Calculated properties

formula  symmetry  case  method  remark  result  measured
monoclinic Ir4In3Pb3  No. 10  -  rMS-RPBEl  -  DOS within ~0.2 eV of E_F 0.408 states/eV per atom  -
α-WB  No. 141  10 GPa  CHGNet 0.3.0 (machine-learned potential)  -  volume 10 Å^3/atom  WB (I41/amd) at ambient pressure: volume = 10.27 Å³/atom (diffraction)
K3GaH2F4  C2/m  -  PET-MAD-S 1.6 (machine-learned potential)  -  formation energy from the elements -2.1 eV atom⁻¹  -
monoclinic ordered Hf0.25Zr0.75N  No. 12  +1.5% strain applied along the [100] axis  WC  -  DOS within ~0.2 eV of E_F 0.320 states/eV per atom  -
tetragonal Rb3MnO4  No. 121  -  PBEsol+U  -  maximum atom-resolved spin moment 1.858 μB  -
orthorhombic AlIn2N3  No. 36  -  PBEsol  -  a 10.19 Å; b-axis length 5.864 Å; c-axis length 5.446 Å; theoretical density 6.095 g/cm^3; mean nearest-neighbour distance 1.981 Å  -
orthorhombic ordered Ga0.6Al0.4P0.8Sb0.2  No. 44  -  OFR2  doubtful: it includes the strain energy of another functional's geometry  formation energy from the elements -0.4 eV atom⁻¹  -
tetragonal MgPt5Sn  No. 123  -  LDA  -  optical reflectance for 589 nm light 64.16 %; index of refraction at 589 nm 3.335; extinction coefficient at 589 nm 4.293; index of refraction at 193 nm 1.463; extinction coefficient at 193 nm 1.696  -
triclinic C10H8I2F2N2Pt  No. 2  0.5 GPa  LDA  -  calculated VBM–CBM gap 1.7 eV  -
tetragonal AgCu  No. 123  -  PBEsol  -  formation energy from the elements 0.1 eV atom⁻¹  -
monoclinic Ge3STe2  No. 8  -  N12  -  formation energy from the elements -0.1 eV atom⁻¹  -
stannite Cu2ZnSnS4  -  +2.25% strain along [110], no Poisson relaxation  HSE06  -  calculated VBM–CBM gap 1.2 eV  -
VMo3  Fm-3m  at 5 GPa  r2SCAN  -  volume 15 Å^3/atom  -
HfTaS2Se2  P-3m1  -  rVV10  without LO-TO splitting  highest optical phonon frequency at Γ 323 cm⁻¹  -
trigonal V2CoNi2Si4  No. 156  -  PBEsol  -  elastic constant C13 133.4 GPa; elastic constant C33 267.2 GPa; elastic constant C44 88.60 GPa; maximum atom-resolved spin moment 0.537 μB; polycrystalline Poisson's ratio ν (Hill average) 0.333; polycrystalline longitudinal elastic wave velocity v_l 7.012 km s⁻¹  -
Ca2RuPtO6  C2/m  -  WC  doubtful: it includes the strain energy of another functional's geometry  formation energy from the elements -1.8 eV atom⁻¹  -